Computed values

Formula & Symmetry & Case & experimental value & Theory & Remark & Result \\
\hline
ZnIr2Se4 & Fd-3m & - & - & PET-OMAD-S (machine-learned potential) & - & longitudinal wave velocity of the polycrystalline aggregate 4.013 km/s; vt (polycrystal) 2.045 km/s; Debye temperature from elastic constants 250.1 K \\
Pd5InP & P4/mmm & - & - & PBEsol+DMFT & - & largest lasting magnetic moment of any d shell in the paramagnetic regime 0.012 μ_B; maximum short-time (τ = 0) d-shell moment 0.740 μ_B; effective mass enhancement 1.033 \\
LiLuC & F-43m & - & - & HSE06 & - & calculated lowest direct bandgap 1.502 eV; directional harmonic mean hole mass ⟨1/mh*⟩⁻¹ 0.771 m0 \\
Ba2ZnIn & P4/mmm & - & - & HSE06 & - & B0 22 GPa \\
ordered TiPtGe0.5Si0.5 & R3m & - & - & LDA & - & electron effective mass 0.52 m0 \\
Ba3Hf2ZrO9 & P-3m1 & - & - & r2SCAN & - & electron effective mass 0.50 m0 \\
LaCoCu2 & R3m & - & - & PBEsol & - & frequency of the lowest Γ-point optical mode (negative values denote imaginary frequencies) 68.21 cm⁻¹ \\
CsCaN3O6 & R3 & - & - & PBEsol & - & V/N 15.2 A^3/atom \\
Hf2ZrAl3 & Cmmm & on the lattice of Hf2ZrIn3 & - & r2SCAN & - & density of states N(E) averaged over approximately EF ± 0.2 eV 0.695 states/eV per atom \\
Ag2CdZrS4 & I-42m & - & - & PET-MAD-S 1.6 (machine-learned potential) & - & frequency of the lowest Γ-point optical mode (negative values denote imaginary frequencies) 38.36 cm⁻¹ \\
LiAlC & F-43m & - & - & SCAN & - & formation enthalpy -0.21 eV atom⁻¹ \\
Zr3Ir2RhAl3 & P-62m & - & - & TM & - & density of states N(E) averaged over approximately EF ± 0.2 eV 0.521 states/eV per atom \\
HgSbAs & P3m1 & - & - & r2SCAN & - & V/N 27.2 A^3/atom \\
CrCu5 & Cmmm & - & - & MACE-MPA-0 (machine-learned potential) & not the ground state & V/N 12.6 A^3/atom \\
PbZn3Se2STe & Cm & on the lattice of CdZn3Se2STe & - & HSE06 & - & calculated E_gap 1.11 eV \\
Ca4Zn & I4/mmm & - & - & r2SCAN & - & calculated E_gap 0.00 eV \\
SrCu2SiS4 & I-42m & +3.6% biaxial strain in the (001) plane & unstrained SrCu2SiS4 (P31): smallest direct gap 3.4 eV (powder, diffuse reflectance) & r2SCAN & - & calculated lowest direct bandgap 1.439 eV \\
FeCoNi2 & P4/mmm & - & - & SCAN & - & density of states N(E) averaged over approximately EF ± 0.2 eV 0.519 states/eV per atom; Fermi velocity averaged over the Fermi surface 4.469 10⁵ m/s; degree of spin polarisation around EF -46.12 %; largest local spin magnetic moment μ_spin 2.997 μ_B \\
ordered Li2S0.5Se0.5 & P4/mmm & - & - & LDA & - & V/N 15.7 A^3/atom \\
YMg2SbO6 & R3 & - & - & HISS & - & calculated lowest direct bandgap 6.538 eV \\
Ge & P4_32_12 & +1.12% shear strain between [110] and [001] & - & r2SCAN & - & energy relative to the unstrained structure 0.462 meV per atom; shearing stress 0.631 GPa \\
Sb3GaN2As2 & Amm2 & - & - & vdW-DF2 & - & calculated E_gap 0.00 eV \\
CdI2-type SnSe2 & - & +2% uniaxial strain along [0001] & - & rev-vdW-DF2 & - & energy relative to the unstrained structure 0.676 meV per atom; uniaxial tensile stress (negative in compression) 0.437 GPa \\
B4NAs3 & Amm2 & - & - & PBEsol & - & V/N 11.6 A^3/atom \\